First-principles data

| Compound | Space group | System | Functional | Volume [Å³ per atom] | measured |
|---|---|---|---|---|---|
| monoclinic CrCoCu₂O₄ | C2/m | -1.2% isotropic strain within the (001) plane | r2SCAN | 10.1 | - |
| monoclinic PdKRbBr₃Cl | Pm | - | PBEsol | 33.4 | - |
| tetragonal NiPt₂Mo | P4/mmm | - | HSE06 | 13.9 | - |
| GeSnS3Te | P3m1 | -0.5% biaxial strain in the (0001) plane | r2SCAN+D3(BJ) | 22.9 | - |
| cubic CaNaCs₂F₆ | Fm-3m | at a pressure of 6 GPa | HSE12s | 16.1 | - |
| trigonal Sc₂MgGeO₆ | P-3m1 | - | rigid-ion Morse (force field) | 12.3 | - |
| SrMg2Cu | R3m | - | r2SCAN | 27.2 | - |
| rocksalt YN | Fm-3m | +0.5% isotropic strain within the (001) plane | PBEsol | 14.4 | unstrained YN (Fm-3m): volume 14.65 Å³/atom (diffraction) |
| MgZn7S6O2 | P3m1 | - | PBEsol | 17.3 | - |
| orthorhombic GaPd₂Mg | Cmcm | - | HSEsol | 14.6 | - |
| tetragonal NbSiSb | P4/nmm | - | PBEsol | 17.9 | - |
| BaHfSbP | Cm | - | SevenNet-l3i5 (machine-learned potential) | 28.6 | - |
| tetragonal GaAlBa₆O₁₀ | I-42m | - | HSE06 | 17.0 | - |
| monoclinic NbTi₂C | C2/m | - | rev-vdW-DF2 | 14.1 | - |
| orthorhombic Ag₃Sb | Pmmn | +0.75% isotropic strain within the (010) plane | HISS+SOC | 19.7 | unstrained Ag3Sb (Pmmn): volume 19.03 Å³/atom (diffraction) |
| MgCd3SeTe3 | R3m | - | vdW-DF-C09 | 32.7 | - |